DD-RSH-CAM gives AlSiO3 (P-31m, no. 162) a calculated bandgap difference (lowest direct − fundamental, DD-RSH-CAM) of 0.41 eV.
Boltzmann equation in the hybrid HSE06 gives CuNiV4O12 (C2, no. 5) (remark: without scattering by spins) a lattice thermal conductivity anisotropy κ_max/κ_min at room temperature (HSE06) of 1.6, a κ_L along the lowest-κ_L direction (HSE06, 300 K) of 1.84 W/(m K) and an average κ_L at room temperature (HSE06, BTE) of 2.32 W/(m K).
r2SCAN predicts that Sr2TaNb4O9 (P4/mmm) has a ΔR between polarizations at 633 nm of 0 points, a mean imaginary relative permittivity ε″ due to interband transitions in the 800–2500 nm range of 7.4, a spectrally averaged (700–1350 nm) volume-normalised absorption of a small nanosphere in water of 8.0 μm² per μm³ and a spectrally averaged (400–700 nm) volume-normalised absorption of a small nanosphere in water of 20.0 μm² per μm³.
r²SCAN+rVV10 predicts that Bi2MgSnO6 (R3, no. 146) has a V/N of 13.1 Å³/atom.
r2SCAN predicts that Mg2Ga2Se5 (P-3m1, no. 164) has an ε_∞ (r2SCAN) of 6.43.
TASK gives ordered ZnTe0.5Se0.5 (P3m1, no. 156) a calculated difference between the minimum direct gap and the fundamental gap with the TASK functional of 0.00 eV.
r²SCAN, from the optical spectrum predicts that Sr2RuNbO6 (I4/m, no. 87) has a plasma frequency of the conduction electrons of 2.20 eV.
r2SCAN predicts that YU2Ni9 (R-3m, no. 166) has a bulk modulus B_0 of 159 GPa.
r2SCAN gives the (10-12) surface of Ta3SiN2 (P63/mmc) a vacuum work function of 4.05 eV.
r2SCAN predicts that the (211) surface plane of TaNi4P2 (P42/mnm, no. 136) (NM calculation) has a vacuum work function of 4.71 eV.
r2SCAN predicts that Zr4NbZn3 (P4/mmm) has a calculated electronic band gap of 0.00 eV.
r2SCAN predicts that Li2ZrP2 (P-3m1, no. 164) has a V/N of 17.1 Å³/atom.
DD-r²SCANH with spin-orbit coupling predicts that La2MgGeO6 (R-3, no. 148) has a calculated electronic band gap of 6.93 eV.
a thermal average over PBEsol's bands (fitted to HSE06's, with spin-orbit coupling) gives Cs2AgAlCl6 (Fm-3m, no. 225) (carriers: both) a conductivity effective mass of holes from the HSE06 band structure of 1.729 mₑ.
HSE06 gives Li2TaNbO6 (R3, no. 146) a calculated min. direct gap of 5.22 eV, a calculated band gap including spin-orbit coupling of 5.10 eV, a density ρ of 6.06 g/cm^3 and a signed distance to the hull of all other phases (positive above) of 2 meV/atom.
r2SCAN gives YbPd (Pm-3m) a heat of formation of -0.82 eV per atom. Experimentally, it has a formation enthalpy of -132 kJ/mol (Knudsen effusion mass loss and mass spectrometry).
r2SCAN gives Sc4Pd2In5 (Pbam, no. 55) a bulk modulus B_0 of 80 GPa.
r2SCAN predicts that Ba5Bi2O2 (P4/mmm, no. 123) has an ε_∞ (r2SCAN) of 8.39.
HSE06 predicts that Mn2GeO6 (P-31m, no. 162) has a HSE06 BTE mean free path Λ_50 at 50% thermal conductivity accumulation at room temperature of 62.9 nm and a four-phonon scattering fraction for heat-carrying phonons at room temperature (BTE, HSE06) of 3.0 %.
an optimally tuned hybrid (PBE-based, with a spin-orbit correction) predicts that Ba2Sn3O8 (C2/m, no. 12) has an offset of the lowest direct gap above the band gap, calculated with the optimally tuned hybrid of 0.53 eV.
r2SCAN predicts that the (0001) surface of CdHfO3 (R-3) has an E_surf of 0.75 J m-2.
r2SCAN predicts that the (0001) surface plane of Mn3Pt (P63/mmc, no. 194) has an E_surf of 1.62 J m-2.
QSGW predicts that Ba3Zr2O7 (I4/mmm) has a minimum direct band gap (QSGW) of 6.73 eV.
optB86b-vdW predicts that La4Ir (I41/amd, no. 141) has a heat of formation of -0.34 eV per atom.
PBEsol predicts that SrZn2O3 (Cmc21, no. 36) has a net magnetic moment μ of 0.00 μB per atom.
r2SCAN gives Na3BaGe3 (C2/m, no. 12) a density ρ of 3.48 g/cm^3, a signed distance to the hull of all other phases (positive above) of 20 meV/atom, a cohesive energy of 2.76 eV per atom and a total density of states (TDOS) at E_F of 0.27 per eV per atom.
r2SCAN predicts that Sc3Hf5N8 (R-3m) has a V/N of 11.5 Å³/atom.
HSE06 predicts that Ca5Bi3O (Fmmm, no. 69) (remark: the magnetic order is undecided) has a largest local moment of 0.12 Bohr magnetons and a μ_0M of 0.02 T.
HSE06, on the structure from r²SCAN+rVV10 gives orthorhombic GeS (Pnma, no. 62) an ε_∞ (HSE06) of 10.19. Experiment gives it an electronic permittivity of 14.8 (along c).
r2SCAN predicts that Mg3HfIr4 (P4/mmm) has a V/N of 15.3 Å³/atom.
HSE06+D3 gives LiCuIn2Te4 (I-4, no. 82) a calculated min. direct gap of 1.79 eV, a density ρ of 5.65 g/cm^3 and a signed distance to the hull of all other phases (positive above) of 5 meV/atom.
r²SCAN+rVV10 predicts that Ga2Te5 (I4/m) has a largest eigenvalue of κ_lat (r2SCAN, phonon BTE, T = 300 K) of 4.27 W/(m K).